How well do first-principles methods describe CaCd2P2 (P-3m1)?

Density: calculated: r2SCAN+rVV10 4.91 g/cm³; HSEsol 4.99 g/cm³; r2SCAN 4.84 g/cm³; BEEF-vdW 4.69 g/cm³; HSE06 4.83 g/cm³; PBE 4.764 g/cm³; PBEsol 5.002 g/cm³ | lab: 4.87 g/cm³ (CaAl2Si2 type, X-ray density, X-ray diffraction)
Volume: calculated: r2SCAN 22.43 Å³/atom; r2SCAN+D3(BJ) 21.98 Å³/atom; PBE+D3(BJ) 21.77 Å³/atom; PBE 22.73 Å³/atom; PBE+D3 21.94 Å³/atom; AFQMC on the volume (with the RPA's size correction and r2SCAN+rVV10's curve) 22.06 Å³/atom; SevenNet-l3i5 (machine-learned potential) 22.88 Å³/atom; LDA 20.92 Å³/atom; r2SCAN+rVV10 22.11 Å³/atom; r2SCAN-L 22.47 Å³/atom; PBEsol 21.7 Å³/atom; HSE06 22.46 Å³/atom; PET-MAD-S 1.6+D3(BJ) (machine-learned potential) 21.93 Å³/atom; BEEF-vdW 23.12 Å³/atom | lab: 22.28 Å³/atom (diffraction)